* B3 BeTe: GGA-PBEsol mean atomic volume 22.0 Å3/atom
* ordered KC2N2I0.5Br0.5 [C2/m, No. 12]: r²SCAN electron band mass 1.39 m_0
* CoS4Ti2 [C2/m, No. 12]: GGA-PBEsol a-axis lattice constant 12.29 Å, cell parameter along the b axis 3.313 Å, c 5.711 Å, calculated density 4.533 g/cm^3, mean nearest-neighbor separation 2.305 Å, β angle of the conventional unit cell 116.9 deg [experiment: b = 3.404 Å (neutron powder diffraction, on the paper's own axes)]
* La3Bi2S [P-3m1], (11-20) surface, 8.9 Å film: LDA work function 3.55 eV
* La2CoCuO6 [R-3]: GGA-PBEsol C13 130.5 GPa, C33 288.3 GPa, C44 60.01 GPa, largest single-site spin moment (m_max) 0.850 Bohr magnetons, Poisson's ratio (Voigt–Reuss–Hill average) 0.363, longitudinal sound speed in the polycrystalline material 5.860 km s⁻¹
* Zr3Ta2AlC2 [P3m1], (11-20) surface, 7.9 Å film: HSE DOS within ~0.2 eV of EF 0.462 states/eV per atom
* AlFe2Hf [Immm, No. 71]: MACE-MPA-0 (machine-learned potential) VRH shear modulus G 98.68 GPa, polycrystalline Young's modulus (Hill) 246.2 GPa, C11 276.8 GPa, C12 105.0 GPa, C44 108.2 GPa, Poisson's ratio (Voigt–Reuss–Hill average) 0.247
* Y2Zn6Ge3 [P-62m], (10-10) surface, 19.4 Å film: GGA-PBEsol E_surf 1.19 J/m^2
* BaS [P63/mmc, No. 194]: HSE a-axis lattice constant 4.394 Å, c 7.730 Å, calculated density 4.352 g/cm^3, mean nearest-neighbor separation 3.189 Å, average distance from S to its 6 nearest neighbors 3.189 Å [experiment: BaS (Fm-3m): density = 4200 kg/m³ (298 K)]
* Mg4In3Ga2 [C2/m], (001) surface, 8.9 Å film: vdW-DF-C09 (remark: doubtful: it includes the strain energy of another functional's geometry) E_surf 0.83 J/m^2
* Cu3Ti-type Cu3Sn, (001) facet, 4.8-Å-thick slab: HSE calculated bandgap 0.00 eV [experiment: bulk Cu3Sn (phase not stated): band gap = 0 eV (a metal, no gap)]
* ordered In0.5Ga0.5Se0.125S0.125Te0.75 [Pm, No. 6]: GGA-PBEsol DOS within ~0.4 eV of EF 0.394 states/eV per atom, excess enthalpy over a mechanical mixture of R3m In2Ga2SeTe3 and R3m In2Ga2STe3 0.428 meV atom⁻¹
* CaZn [R-3m, No. 166], (11-20) facet, 4.3-Å-thick slab: PET-OMat-S (machine-learned potential) E_surf 0.59 J/m^2
* zircon-type O4ScV [I41/amd, No. 141], point defect C_{O}, site fraction 1/24: PBEsol+DMFT largest persistent d-electron local moment in the paramagnet 0.355 Bohr magnetons, largest instantaneous d-shell moment m_inst 1.547 Bohr magnetons
* In2Al5P3Sb4 [Cm], neutral Al-on-P antisite (next to 1 Al and 3 In), 42-atom cell: HSE (remark: doubtful: the moment doesn't fit the electron count, so bands are partly filled on this k-mesh) calculated HOMO-LUMO gap 0.000 eV, net magnetic moment of the simulation cell (spin only) 1 Bohr magnetons, largest single-site spin moment (m_max) 0.082 Bohr magnetons
* BaMgS2, (001) film, about 9 Å thick (on the ordered crystal's own axes), with Pb for the outermost Ba: LDA ionization potential 5.66 eV
* Ag4Zn3 [I4/mmm, No. 139]: GGA-PBEsol bulk modulus B0 114 GPa
* CdCl2F2Rb2, film with its surfaces parallel to the (100) planes, ~9 Å thick, indexed on the ordered crystal's axes: HSE12s calculated bandgap 5.57 eV
* ordered Ge3.5Si3.5C [Cm, No. 8], point defect H_{i}[0], supercell of 32 atoms: HSE calculated HOMO-LUMO gap 0.000 eV
* BaMg9Al3 [P-1], neutral Al vacancy (next to 2 Al and 8 Mg), 26-atom cell, from the pure elements: r²SCAN (remark: doubtful) ΔEf 0.91 eV
* V3Al2C [P4132], B substituting for C, 1 in 4: LDA (remark: doubtful: it includes the strain energy of another functional's geometry) energy of substitution 0.64 eV
* BrRhTe [C2/m, No. 12], two-dimensional structure, layer count 1: HISS+SOC calculated smallest direct gap 2.562 eV
* AgCdTi4 [Pmmn, No. 59]: HSE DOS within ~0.4 eV of EF 0.549 states/eV per atom
* Sc4SeTe4 [C2/m, No. 12], (110) facet, 11.3-Å-thick slab: r2SCAN+SOC DOS within ~0.2 eV of EF 0.546 states/eV per atom
* CCu2K2Si3 [I4mm, No. 107]: GGA-PBEsol mean atomic volume 33.5 Å3/atom
* AgO8Pd4 [C2/m, No. 12]: GGA-PBEsol elastic Debye temperature θD 230.2 K
* Al6Cu3Sr2 [P31m, No. 157], point defect Al_{Cu}[0], supercell size: 33 atoms, reference: pure elements: r²SCAN ΔEf 0.08 eV
* ordered In0.25Al0.75As0.5Sb0.5 [P-4m2, No. 115]: r²SCAN calculated maximum gap around the Fermi energy 1.331 eV, calculated HOMO-LUMO gap 1.331 eV
* FePtSb6 [C2/m, No. 12], point defect Ni_{Pt}, site fraction 1/4: r²SCAN a-axis lattice constant 13.02 Å, cell parameter along the b axis 9.197 Å, c 9.208 Å, mean dopant–neighbour distance over the 6 closest atoms 2.588 Å, atomic volume change ΔΩ/Ω0 -1.048 %
* HgMg2S2Se [Cm, No. 8]: r²SCAN elastic Debye temperature θD 228.4 K
* Cu2PdTi2 [P4/nmm, No. 129], (110) facet, 9.0-Å-thick slab: HSEsol work function 4.55 eV
* C6Hf5Sc, film with its surfaces parallel to the (010) planes, t_film ≈ 10 Å, surface ∥ parent {110}_cubic: HSE calculated bandgap 0.00 eV